DFT results

| compound | symmetry | case | expt. | theory | remark | result |
|---|---|---|---|---|---|---|
| Ca6Pd5Ag | Cmmm | neutral vacancy on the palladium sublattice (site 3 of 3), 36-atom host supercell | - | optB88-vdW | - | density of states within about 0.4 eV of the Fermi level 0.367 states/eV per atom |
| Hf2NiSi3 | Fmmm | - | - | r²SCAN+rVV10 | doubtful: it includes the strain energy of another functional's geometry | formation energy -0.70 eV/atom |
| CaZn3Al | I4mm | (100) slab, 4.2 Å thick film | - | r²SCAN+D3(BJ) | - | work function 3.53 eV |
| CaY2Ag6 | P6/mmm | (10-10) slab, 21.0 Å thick film | - | PBEsol | - | density of states within about 0.2 eV of the Fermi level 0.689 states/eV per atom |
| Ca8As5P | I-4 | germanium dopant on an arsenic site (site 1 of 2), sublattice concentration 1/10 | - | r2SCAN | - | substitution energy 1.68 eV |
| La3SnO3 | C2/m | gallium dopant on a tin site, sublattice concentration 1/4 | - | GAM | doubtful: it includes the strain energy of another functional's geometry | substitution energy 0.45 eV |
| Cs6K4AgAuBi4 | C2/m | - | - | LDA | doubtful: it includes the strain energy of another functional's geometry | formation energy -0.44 eV/atom |
| MgLa2NbO6 | R-3 | - | - | SevenNet-0 (machine-learned potential) | - | formation energy -3.04 eV/atom |
| Cs2TlAs | P21/m | - | - | r2SCAN | - | formation energy -0.45 eV/atom |
| ramsdellite TiO2 | Pnma | - | a = 9.459, b = 2.958, c = 4.902 Å (diffraction, on the paper's own axes) | r2SCAN | - | lattice constant a 9.403 Å; lattice constant b 2.960 Å; lattice constant c 4.887 Å |
| BaPt2Ga2 | P4/nmm | (100) surface, 8.9 Å film | - | LDA | - | density of states within about 0.2 eV of the Fermi level 0.448 states/eV per atom |
| Ti3Co2IrRh3Al3 | Imm2 | - | - | PBEsol | - | density of states within about 0.4 eV of the Fermi level 0.500 states/eV per atom; shear modulus (Hill average) 93.24 GPa; Young's modulus (Hill average) 244.4 GPa; highest zone-centre vibration of the computed cell 354.5 cm⁻¹; energy of mixing from TiIrRhAl and TiCoRhAl in the I-4m2 structure 4.776 meV/atom; Poisson's ratio (Hill average) 0.311 |